{"formula": "Pt2CuAl", "sg": "P4/mmm", "case": "Ni substituting for Al, 1 in 8", "xc": "DFT-r2SCAN", "lattice constant a [angstrom]": 3.962, "c-axis length [angstrom]": 3.487, "⟨d_NN⟩ (dopant site, 12-fold coordination) [angstrom]": 2.683, "per-atom volume change ΔV/V_0 [%]": -0.519}
{"formula": "MgCu9In2", "sg": "C2/m", "xc": "DFT-r2SCAN", "lattice constant a [angstrom]": 8.559, "b [angstrom]": 4.941, "c-axis length [angstrom]": 8.504}
{"formula": "cubic perovskite BaFeO3", "case": "Ni dopant on a Fe site (Ni_Fe), 1 in every 7 substituted", "xc": "DFT-r2SCAN", "remark": "doubtful: the cells may differ in a second way, such as a distortion that only some of them made, so their differences needn't come from the stated change", "lattice constant a [angstrom]": 3.949, "per-atom volume change ΔV/V_0 [%]": 0.777}
{"formula": "permingeatite (Cu3SbSe4)", "case": "Bi dopant on a Sb site (Bi_Sb), 1 in every 4 substituted", "xc": "DFT-r2SCAN", "lattice constant a [angstrom]": 5.674, "c-axis length [angstrom]": 11.35, "⟨d_NN⟩ (dopant site, 4-fold coordination) [angstrom]": 2.741, "per-atom volume change ΔV/V_0 [%]": 0.846}
{"formula": "In3Au4Sb3Bi2", "sg": "Cm", "case": "Ge dopant on a Bi site (Ge_Bi) (next to 4 Au and 6 Sb), 1 in every 6 substituted", "xc": "DFT-PBEsol", "lattice constant a [angstrom]": 8.184, "b [angstrom]": 4.702, "c-axis length [angstrom]": 15.94, "⟨d_NN⟩ (dopant site, 10-fold coordination) [angstrom]": 3.121, "per-atom volume change ΔV/V_0 [%]": -1.470}
{"formula": "GdWO4Cl", "sg": "C2/m", "experiment": "a = 10.322 Å (single crystal, single-crystal X-ray diffraction, on the paper's own axes)", "xc": "DFT-PBEsol", "lattice constant a [angstrom]": 10.30, "b [angstrom]": 7.337, "c-axis length [angstrom]": 6.869}
{"formula": "PtCu", "sg": "Pmc21", "case": "Au dopant on a Pt site (Au_Pt) (next to 9 Cu and 3 Pt), 1 in every 12 substituted", "xc": "DFT-r2SCAN", "lattice constant a [angstrom]": 3.795, "b [angstrom]": 8.043, "c-axis length [angstrom]": 5.350, "⟨d_NN⟩ (dopant site, 12-fold coordination) [angstrom]": 2.693, "per-atom volume change ΔV/V_0 [%]": 0.616}
{"formula": "L21 ZrAu2In", "experiment": "a = 6.73 Å (diffraction)", "xc": "DFT-r2SCAN", "lattice constant a [angstrom]": 6.770}